Q: What does DFT (PBEsol) give for trigonal Pt₃Ag₂ (P3̄m1, no. 164)?
A: The mean density of states in a window of roughly ±0.2 eV centred on EF is 0.834 states/eV per atom, the direction-averaged Drude plasma frequency is 6.795 eV, the in-plane Drude plasma frequency is 7.621 eV, the unscreened plasma frequency along c is 4.726 eV, the direction-averaged ρλ is 7.068 10⁻¹⁶ Ω m² and the basal-plane resistivity scaling figure of merit (ρ0λ) is 5.919 10⁻¹⁶ Ω m².

Q: What does GAM give for Cs4HgP2 (R-3m)?
A: The bulk modulus B is 12 GPa.

Task: estimate the PET-OMAD-S (machine-learned potential) result for tetragonal InAl₅ (P4/mmm, no. 123) (remark: without LO-TO splitting).
Answer: maximum zone-center phonon frequency (no LO-TO splitting) 291 1/cm

Task: estimate the PET-OMat-S (machine-learned potential) result for C15 NbCr₂ (Fd3̄m, no. 227) (+1.2% uniaxial strain parallel to [110]).
Answer: lowest ω_opt(Γ) (< 0 if imaginary) 184.9 1/cm

Task: estimate the SCAN+rVV10 result for trigonal TaMo₃Se₇Te (P3m1, no. 156) (under 4.5 GPa pressure).
Answer: mean atomic volume 19.8 Å³ per atom

Task: estimate the r2SCAN meta-GGA result for orthorhombic HfPbGe₂O₈ (Pmmm, no. 47).
Answer: enthalpy of formation -1.99 eV atom⁻¹

Task: estimate the HSE06+BSE result for trigonal SrMgS₂O₈ (P3̄m1, no. 164).
Answer: lowest direct exciton binding energy 1.194 eV and real part of the complex refractive index at 589 nm with excitonic effects 1.648

Task: estimate the r2SCAN meta-GGA result for Sn3Si6C (Imm2) (+1% biaxial strain in the (001) plane).
Answer: calculated electronic band gap 0.00 eV

Q: What does DFT-LDA give for tetragonal NiRhSi₄ (P4/mmm, no. 123)?
A: The mean atomic volume is 13.6 Å³ per atom.

Task: estimate the CAM-B3LYP result for cubic Cs₂SrMgBr₆ (Fm3̄m, no. 225).
Answer: calculated minimum direct band gap 8.061 eV

Task: estimate the r²SCAN+D3(BJ) result for cubic Si₄C₃Ge (P4̄3m, no. 215) (biaxially strained by -1.5% in the (001) plane) (remark: doubtful: the k-mesh, or the interpolation on it, may be too coarse).
Answer: mean density of states in a window of roughly ±0.2 eV centred on EF 0.116 states/eV per atom

Q: What does MACE-MPA-0 (machine-learned potential) give for Ni2Pd7 (Fmmm)?
A: The bulk modulus B is 159 GPa.

Q: What does DFT (PBEsol) give for tetragonal MoO₂ (remark: without LO-TO splitting)?
A: The maximum zone-center phonon frequency (no LO-TO splitting) is 618 1/cm.
Measurements on MoO2 (monoclinic, P21/c) find a highest zone-centre phonon of 740 cm⁻¹ (film, Raman spectroscopy).

Q: What does r2SCAN meta-GGA give for orthorhombic Y₂ZnSb (Amm2, no. 38)?
A: The mean density of states in a window of roughly ±0.2 eV centred on EF is 0.654 states/eV per atom, the ⟨vF⟩ is 3.511 10⁵ m/s, the direction-averaged Drude plasma frequency is 3.082 eV and the direction-averaged ρλ is 20.57 10⁻¹⁶ Ω m².

Task: estimate the PET-OMat-S (machine-learned potential) result for hexagonal IrRh₃ (P6̄m2, no. 187).
Answer: mean atomic volume 14.2 Å³ per atom

Task: estimate the HSE12+SOC result for tetragonal YRu₂GeSi (I4mm, no. 107) (biaxially strained by +2% in the (001) plane).
Answer: strain energy 13.76 meV per atom and average in-plane stress (tensile positive) 6.419 GPa